Calculated properties

CdMg5O6, sheet; GGA-PBEsol (remark: doubtful); electron affinity (EA) 3.00 eV
ordered Mg0.5Zn0.5Te [P3m1], (11-20) biaxial strain, ε = +1.5%; HSE06@PBE; calculated minimum vertical band gap 2.016 eV
ordered In0.5Ga0.5P0.5Sb0.5 [Pmm2], (001) biaxial strain, ε = -1.6%; CHGNet 0.3.0 (machine-learned potential) (remark: doubtful: it relaxed to a cell whose proportions differ from the given one's by over 8%); frequency of the lowest Γ-point optical mode (negative values denote imaginary frequencies) 40.43 cm-1
RbBr [Fm-3m], at the lattice parameters of RbCl; GW (G₀W₀@PBE); calculated minimum vertical band gap 7.124 eV; vs experiment: unstrained RbBr (rock salt, Fm-3m): band gap = 7.2 eV (mostly low-temperature values)
2H-MoTe2 [P63/mmc]; rVV10; harmonic average of the effective mass of holes over crystal directions 1.419 m0
rutile GeO2 [P4_2/mnm]; LDA; static relative permittivity 12.9; vs experiment: static permittivity = 14.5 (single crystal, in the basal plane, infrared reflectance)
Se [P3_121], (0001) biaxial strain, ε = +1.2%; PBE+D3(BJ); calculated minimum vertical band gap 0.606 eV; vs experiment: unstrained Se (P3221): smallest direct gap = 1.95 eV (at an unstated temperature)
WS2 [P6_3/mmc], at the lattice parameters of WSe2; GGA-PBE; calculated minimum vertical band gap 1.369 eV; vs experiment: unstrained WS2 (P63/mmc): smallest direct gap = 1.98 eV (300 K, A exciton transition energy, exciton binding not added)